KScH2As2O8 (C2/c): calculated and measured properties

Volume: calculated: r2SCAN+rVV10 13.47 Å³/atom; r2SCAN 13.77 Å³/atom | expt.: 13.69 Å³/atom (293 K, diffraction)